We ran DFT-PBE on the platinum nickel silicide PtNi₃Si₄ (Pm) and found that its N(E) within ~0.2 eV of E_F is 0.300 states/eV per atom.
We ran DFT (LDA) on a sheet of AgGaSSe and found that its N(E) within ~0.2 eV of E_F is 0.655 states/eV per atom.
When the lanthanum manganese silicide LaMnSi₂ (Cmcm) (ε_biax = -2% in the (010) plane) is calculated with DFT-PBEsol, the N(E) within ~0.2 eV of E_F is 0.406 states/eV per atom, the spin polarization near the Fermi level is -8.41 %, the maximum local spin moment is 1.789 μ_B, the strain energy E_s is 10.63 meV per atom and the ⟨σ_∥⟩ (tension positive) is -4.892 GPa. In the lab, LaMnSi2 (Cmcm) shows an ordered moment of 2.07 μB (for Mn, give or take 0.19, at 2 K, by neutron diffraction, on a powder).
We ran DFT-PBEsol on Ga₂NP (P3̄m1) (external pressure of 3 GPa) and found that its N(E) within ~0.2 eV of E_F is 0.255 states/eV per atom.
When rutile WO₂ (P4₂/mnm) (same cell size and shape as IrO₂) is calculated with DFT (LDA), the N(E) within ~0.2 eV of E_F is 0.869 states/eV per atom.
We ran WC on antiperovskite ZnCNi₃ and found that its N(E) within ~0.2 eV of E_F is 0.849 states/eV per atom.
We ran RPBE on the zirconium niobium tantalum silicide ZrNbTa₂Si₂ (Amm2) (external pressure of 6 GPa) and found that its N(E) within ~0.2 eV of E_F is 0.685 states/eV per atom.
We ran LAK on intermetallic FePtPdNi (Pmmm) and found that its N(E) within ~0.2 eV of E_F is 0.533 states/eV per atom, its Fermi velocity averaged over the Fermi surface is 4.287 10⁵ m/s, its spin polarization near the Fermi level is -61.94 % and its maximum local spin moment is 3.475 μ_B.